DFT results

PbBrI (space group P3m1, trigonal), (0001) biaxial strain, ε_∥ = +1.6%, ε_⊥ = 0 by GW (G0W0 from PBE) => computed energy band gap 3.41 eV
LaBiAl2O6 (space group I-42m) by revTPSS => computed energy band gap 2.58 eV
HfNiZn₅ (space group P4/mmm, tetragonal) by BLYP => computed energy band gap 0.00 eV
ordered KTa₀.₅Nb₀.₅O₃ (space group R3m, rhombohedral) by GW (G0W0 from PBE) => computed energy band gap 3.51 eV; vs measured: KTa0.5Nb0.5O3 (alloy): band gap 3.6 eV
M'-YTaO₄, (010) biaxial strain, ε_∥ = +2%, ε_⊥ = 0 by PBEsol => computed energy band gap 3.95 eV; vs measured: unstrained YTaO4 (P2/c): band gap 5.1 eV (powder, absorption edge and luminescence excitation)
Cu₂CdSnO₄ (space group P-3m1, trigonal) by HSE06 => computed energy band gap 0.00 eV
Zn2Ga2O5 (space group P63/mmc) by PBE => computed energy band gap 1.00 eV
alpha-quartz GeO₂ (space group P3₂21, trigonal) by HSE06@PBE => computed energy band gap 5.29 eV; vs measured: band gap 6.6 eV (hexagonal, quartz type)
ZnCl₂, 2D sheet by HSE06 => computed energy band gap 6.28 eV
YLaSiGeO₇ (space group P1, triclinic), +2.4% biaxial strain parallel to (010) by HSE06 => computed energy band gap 6.08 eV
MgZn₂S₂Se (space group P3m1, trigonal), -3% biaxial strain parallel to (0001) by HSE06@PBE => computed energy band gap 2.59 eV
YSc₂In₂N₅ (space group Cmmm, orthorhombic) by HSEsol => computed energy band gap 1.55 eV
NbSSe (space group P6₃mc, hexagonal) by GFN1-xTB (tight binding) => computed energy band gap 0.00 eV
Ge3Si (space group P3m1) by PBE0 => computed energy band gap 1.39 eV
PtPbCSn (space group P3m1, trigonal) by LDA => computed energy band gap 0.00 eV
BaTe (space group Fm-3m), on the lattice of SrTe by GW (G0W0 from PBE) => computed energy band gap 2.21 eV
RuCoNiSi6 (space group Imm2), +1% biaxial strain in the (001) plane by PBE => computed energy band gap 0.00 eV
ScGaAl₂O₆ (space group R3, rhombohedral) by PBE => computed energy band gap 4.18 eV
ZrSiO₄ (space group Cmmm, orthorhombic), fixed GeSiO₄ cell by PBE => computed energy band gap 1.46 eV; vs measured: unstrained ZrSiO4 (amorphous): band gap 6.0 eV
ScAl₂BN₄ (space group P3m1, trigonal) by PBE => computed energy band gap 2.36 eV
SrTi₂SnO₆ (space group P4/mmm, tetragonal) by PBEsol => computed energy band gap 1.49 eV
ordered Hf₀.₅Ti₀.₅O₂ (space group Pmc2₁, orthorhombic) by PBE+U => computed energy band gap 2.90 eV; vs measured: Hf0.5Ti0.5O2 (orthorhombic, Pbcn): optical gap 3.42 eV (film, annealed, indirect allowed transition, XPS Hf:Ti 0.38:0.62, optical absorption)
Sc₃CoC₄ (space group Immm, orthorhombic), -2% biaxial strain parallel to (001) by PBE => computed energy band gap 0.00 eV; vs measured: unstrained Sc3CoC4 (Immm): band gap 0 eV (a metal, no gap)
cubic BaTiO₃ by PBEsol => computed energy band gap 1.80 eV; vs measured: band gap 3.41 eV (thermal gap from high-temperature equilibrium conductivity (above 600 C), conductivity minimum vs PO2)
PbZnSSe (space group P3m1, trigonal) by HSE06 => computed energy band gap 1.25 eV
Zr₂V₃N₅ (space group R-3m, rhombohedral), -0.75% [0001] uniaxial strain by PBE => computed energy band gap 0.00 eV
Ge₄Si₃C₃ (space group R3m, rhombohedral), pressurized to 3 GPa by PBEsol => computed energy band gap 0.00 eV
BiSbSTe2, sheet by PBE0@PBE => computed energy band gap 2.25 eV
Ag2PbGeS4 (space group Fmm2) by HSE06@PBE => computed energy band gap 1.74 eV; vs measured: Ag2PbGeS4 (orthorhombic, Ama2): band gap 1.68 eV
AgAuRe₂O₈ (space group I-4, tetragonal) by PW91 => computed energy band gap 1.19 eV
YBiTe2 (space group P3m1), +5.4% shear strain between [1-100] and [0001] by PBE+D3(BJ) => computed energy band gap 0.00 eV
AlPO₄ (space group P2₁, monoclinic), -3% biaxial strain parallel to (010) by r2SCAN+D3(BJ) => computed energy band gap 6.15 eV; vs measured: unstrained AlPO4 (phase not stated): optical gap 8.1 eV